First-principles data

| Compound | Space group | Case | Functional | Remark | Calculated widest gap near the Fermi level [eV] | Calculated gap between filled and empty levels [eV] | measured |
|---|---|---|---|---|---|---|---|
| Al2Ga5Sb7 | Imm2 | Si substitutional on Ga (site 1 of 3), 1 out of 10 | LAK | - | 0.694 | 0.000 | - |
| InNb2O8Sc | P2 | neutral vacant O site (next to 1 In, 1 Nb and 1 Sc), 24-atom supercell | PBEsol | - | 1.895 | 1.895 | - |
| NaMgBO3 | C2/c | Ge substituting for B, 25% Ge | PBEsol | - | 2.665 | 0.367 | - |
| HfTiO4 | P21 | Nb substituting for Ti, 25% Nb | PBEsol | - | 2.711 | 0.000 | HfTiO4 (orthorhombic, Pbcn): optical gap 3.42 eV (nanostructure, nanocrystalline sputtered film, allowed indirect transition, optical transmission) |
| Al2As3Ga | P3m1 | neutral Ga on the Al site (site 3 of 4), 36-atom supercell | HSE06@PBE | - | 1.615 | 1.615 | - |
| O7Si2SnZn | C2 | B substitutional on Si, 1 out of 6 | r2SCAN+rVV10 | - | 2.898 | 0.514 | - |
| Mo3S3Te5W | P1 | F substitutional on S (site 3 of 3), 1 out of 6 | PBE | - | 0.300 | 0.000 | - |
| As2GaLiNa2 | Cmce | - | RPBE | - | 0.770 | 0.770 | - |
| Sn4S7Se | R3m | - | PBE | - | 0.966 | 0.966 | - |
| GaAl2N3 | Cmc21 | - | HSE06@PBE | - | 4.620 | 4.620 | GaAl2N3 (alloy, P63mc): band gap 4.87 eV (film, optical transmittance and reflectance) |
| BCa3N3 | P4/mmm | C substitutional on N (next to 1 B), 1 out of 12 | PBE+D3(BJ) | - | 1.258 | 0.000 | - |
| O5Ta2 | Cmmm | F substitutional on O (site 2 of 3), 20% F substitution | PBE | doubtful: the moment doesn't fit the electron count, so bands are partly filled on this k-mesh | 1.964 | 0.000 | undoped O5Ta2 (phase not stated): band gap 4.2 eV (300 K) |